Calculated properties

compound	symmetry	system	theory	remark	result	measured
rhombohedral F2 Na1 Tl1	R-3m	(11-20) surface plane, 7.0 Å thick film	HSE06@PBE	-	theoretical smallest direct gap 4.119 eV	-
HfZr3Nb4N8	P-6m2	-	DFT (PBE)	doubtful: it includes the strain energy of another functional's geometry	energy of mixing from ZrNbN2 and HfNbN2 in the P3m1 structure 0.405 meV/atom	-
diamond cubic Si	Fd-3m	-	GW (G0W0@PBEsol)	-	theoretical band gap 1.04 eV	band gap = 1.12 eV (diamond structure)
tetragonal C3 Ge2 Si4 Sn1	I-4m2	(100) surface plane, 6.9 Å thick film	DFT-LDA	-	theoretical band gap 0.00 eV	-
SrCaMg4	P63mc	(10-10) surface, 11.0 Å film	PET-MAD-S 1.6 (machine-learned potential)	-	surface energy 0.64 J/m2	-
3R-MoSe<sub>2</sub>	-	2D slab, N = 3 layers	PBE+D3(BJ)	-	cleavage energy 0.57 J/m2	-
3C-AlN	-	(110) surface plane, 6.2 Å thick film	WC	-	electron affinity 3.32 eV	AlN (P63mc): electron affinity = 1.9 eV
orthorhombic P1 Ru1 Zr1	Pnma	(010) surface plane, 7.7 Å thick film	PET-OMat-S (machine-learned potential)	-	surface energy 2.16 J/m2	-
cubic Cd1 O1	Fm-3m	neutral O vacancy, supercell size: 32 atoms	r2SCAN meta-GGA	-	density of states within about 0.4 eV of the Fermi level 0.022 states/eV per atom	-
hexagonal Sc3In	P63/mmc	-	r2SCAN meta-GGA	doubtful	density of states within about 0.4 eV of the Fermi level 1.308 states/eV per atom	-
antiperovskite Sr<sub>3</sub>PbO	Pm-3m	-	PBE+D3(BJ)	doubtful	shear modulus (Hill average) 38.02 GPa; Young's modulus (Hill average) 89.85 GPa; elastic constant C11 91.27 GPa; elastic constant C12 24.91 GPa; elastic constant C44 41.64 GPa; Poisson's ratio (Hill average) 0.182	-
B1 SiC	-	(001) surface plane, 12.2 Å thick film	DFT (PBE)	-	work function 4.58 eV	SiC (4H, P63mc): work function = 4.5 eV
tetrataenite (FeNi)	-	(110) surface plane, 8.7 Å thick film	DFT (PBE)	-	surface energy 2.37 J/m2	-
Cl4 Mn1 Zn1	-	2D slab	PBE+U	-	net magnetic moment 0.83 μB/atom	-
trigonal ordered In<sub>0.5</sub>Ga<sub>0.5</sub>S	P-3m1	2D slab, N = 4 layers	r²SCAN+D3(BJ)	-	electron affinity 4.26 eV	-
tetragonal Al1 O4 Ta1	I4<sub>1</sub>md	(110) surface plane, 6.9 Å thick film	HSE06@PBE	-	ionization energy 9.17 eV	-
monoclinic C2 Ta1 Ti1	P2/m	-	DFT (PBEsol)	-	density of states within about 0.4 eV of the Fermi level 0.285 states/eV per atom	-
rhombohedral Br2 Ni1	R-3m	2D slab, N = 3 layers	HSE03	-	largest spin moment on one atom 1.586 μB	-
Fe3Co2Ni	P-3m1	(11-20) surface, 8.0 Å film	DFT (PBEsol)	doubtful: it includes the strain energy of another functional's geometry	surface energy 2.73 J/m2	-
osbornite (TiN)	-	-	DFT (PBE)	-	volume 9.6 Å³/atom	volume = 9.49 Å³/atom (diffraction)
rhombohedral ordered AlP<sub>0.6</sub>As<sub>0.4</sub>	R3m	(11-20) surface plane, 3.9 Å thick film	DFT (PBEsol)	-	ionization energy 5.88 eV	-
trigonal As1 In2 N1	P3m1	(11-20) surface plane, 5.8 Å thick film	DFT (PBEsol)	-	mean distance to the nearest neighbour 2.241 Å; distance between the film's outermost nuclei 4.850 Å; shortest distance between two atoms 2.075 Å	-
trigonal Ge2 Sb1 Sc1 Te5	P3m1	neutral Ge vacancy (site 2 of 2), supercell size: 36 atoms	rev-vdW-DF2	-	theoretical widest gap near the Fermi level 0.447 eV; theoretical gap between filled and empty levels 0.000 eV	-
B20 NiSi	P2<sub>1</sub>3	-	DFT-LDA	-	density of states within about 0.4 eV of the Fermi level 0.366 states/eV per atom	-
tetragonal Ir1 Pd1	P4/mmm	(110) surface plane, 3.9 Å thick film	DFT (PBE)	-	work function 5.28 eV	-
orthorhombic Ge2 Mg1 Sc1	Amm2	Sc-site Na, 25% Na-doped	DFT (PBEsol)	-	lattice constant a 3.804 Å; lattice constant b 4.083 Å; lattice constant c 9.998 Å; mean distance from the doped site to its 7 nearest neighbours 2.948 Å; change in volume per atom 2.847 %	-
monoclinic Hf1 S3	P2<sub>1</sub>/m	-	PBE0@PBE	-	theoretical smallest direct gap 2.743 eV	Hf1 S3 (monoclinic ZrSe3-type, P21/m): smallest direct gap = 2.3 eV (nanostructure, UV-vis-NIR absorption)
monoclinic Cr1 Si4 W1	C2/m	-	DFT (PBEsol)	-	shortest distance between two atoms 2.512 Å	-
triclinic Ge4 Si7 Sn1	P1	Ge-site Sb (site 1 of 4), substituted fraction x = 1/8	DFT (PBEsol)	doubtful: it includes the strain energy of another functional's geometry	substitution energy 0.78 eV	-
trigonal Hf1 Se1 Te1	P3m1	2D slab, N = 2 layers	DFT-LDA	-	density of states within about 0.2 eV of the Fermi level 0.240 states/eV per atom	-
rhombohedral Cu1 In1 S1 Se1	R3m	-	DFT (PBE)	doubtful	shear modulus (Hill average) 19.35 GPa; Young's modulus (Hill average) 51.63 GPa; elastic constant C11 92.94 GPa; elastic constant C12 45.90 GPa; elastic constant C13 26.95 GPa; elastic constant C33 84.41 GPa	-
Y3SiF5	P-62m	neutral Y vacancy, 27-atom cell, from the pure elements	r2SCAN meta-GGA	doubtful: it includes the strain energy of another functional's geometry	formation energy 2.39 eV	-